| Compound | Symmetry | System | experiment | Functional | Remark | Result |
|---|---|---|---|---|---|---|
| W2MoS4Se2 | - | 2D form, -1.5% biaxial strain in its plane | - | Stillinger-Weber (force field) | - | energy relative to the unstrained structure 6.151 meV/atom; average in-plane stress σ2D (+ tensile, − compressive) -2.326 N/m |
| trigonal AuSbS2 | P3m1 | - | - | PET-MAD-S 1.6 (machine-learned potential) | - | volume per atom 26 Å3/atom |
| monoclinic GeSi9 | Cm | at 3 GPa | - | LDA | doubtful | electron effective mass 0.26 mₑ |
| B2 CoFe | Pm-3m | - | saturation moment per atom = 2.42 μB (ordered alloy) | r2SCAN | - | magnetization M 2.4 Bohr magnetons per atom |
| orthorhombic GeSi3O8 | Cmmm | +3% biaxial strain in the (010) plane | - | PBE | - | computed VBM–CBM gap 2.9 eV |
| tetragonal K3Fe2Cl7 | I4/mmm | - | - | PET-OMat-S (machine-learned potential) | without LO-TO splitting | highest-frequency Γ mode without LO–TO splitting 235 cm⁻¹ |
| monoclinic Zn4SSeTe2 | Pm | at 1.5 GPa | - | LDA | - | computed VBM–CBM gap 1.0 eV |
| monoclinic Al10P8SbAs | Pm | on the lattice of Ga10P8SbAs | - | PBE+D3 | doubtful | electron effective mass 0.32 mₑ |
| trigonal TaSi5C5Sn | P3 | -1.5% uniaxial strain along [11-20] | - | PBE | - | computed VBM–CBM gap 0.0 eV |
| rock-salt TiC | - | at 4 GPa | - | PBEsol | - | DOS near EF (about ±0.2 eV) 0.151 states/eV per atom; average Fermi velocity 5.619 10⁵ m/s |
| Sr2MgReS6 | Fm-3m | - | - | r2SCAN | - | ΔHf -1.2 eV/atom |
| trigonal Mo2S3Se | P3m1 | +0.5% uniaxial strain along [1-100] | - | GFN1-xTB (tight binding) | doubtful: it relaxed to a cell whose proportions differ from the given one's by over 8% | energy relative to the unstrained structure 0.186 meV/atom; uniaxial normal stress (compression negative) 0.643 GPa |
| Fe6CoPd | Amm2 | on the lattice of Fe6CoNi | - | PBEsol | - | DOS near EF (about ±0.2 eV) 0.864 states/eV per atom; spin polarisation near the Fermi level -40.43 %; largest on-site spin moment 2.635 μB |
| trigonal Cs2HfZrBr6 | P-3m1 | - | - | r2SCAN | - | DOS near EF (about ±0.2 eV) 0.487 states/eV per atom |
| NaLaPb2O6 | P4/mmm | - | - | PBEsol | - | ΔHf -1.6 eV/atom |
| tetragonal ScAgOSe | I4_1md | - | - | PBEsol | - | ΔHf -1.4 eV/atom |
| tetragonal Pb2ZrSnO6 | I4mm | - | - | PBE | - | unit-cell edge length a 5.888 angstrom; c-axis length 8.403 angstrom; density 8.211 g/cc; avg. NN distance rNN 2.163 angstrom; smallest first-neighbour distance of lead 2.607 angstrom; d_max from Pb to its first coordination shell 2.607 angstrom |
| thortveitite-type Mg2As2O7 | - | +3% biaxial strain in the (010) plane, other dimensions held | unstrained Mg2As2O7 (C2/m): highest zone-centre phonon = 1006 cm⁻¹ (powder, highest infrared absorption maximum) | PBE | without LO-TO splitting | highest-frequency Γ mode without LO–TO splitting 881 cm⁻¹ |
| monoclinic Sn2GeSiO8 | C2/m | - | - | SevenNet-0 (machine-learned potential) | - | volume per atom 11 Å3/atom |
| trigonal Ga3Al2InN3P3 | P31m | +3% biaxial strain in the (11-20) plane | - | PBE | - | out-of-plane strain ε⊥ for the (11-20) orientation -1.898 % |
| monoclinic Fe2PtNi | P2/m | - | - | PET-OMat-S (machine-learned potential) | - | bulk modulus 165 GPa |
| monoclinic Ge2CO6 | C2 | +4.5% shear strain between [010] and [100] | - | HSE06@PBE | - | computed VBM–CBM gap 5.7 eV |
| In3AlGa2Se6 | - | 2D form | - | PW91 | doubtful | VBM depth below vacuum 5.9 eV |
| monoclinic SeS2 | C2 | P1 order with 33% unlike pairs | - | PBE+D3(BJ) | - | density 3.335 g/cc; avg. NN distance rNN 2.138 angstrom; unit-cell edge length a 7.142 angstrom; unit cell dimension b 4.296 angstrom; c-axis length 9.291 angstrom; angle β between the conventional lattice vectors a and c 90.78 degrees |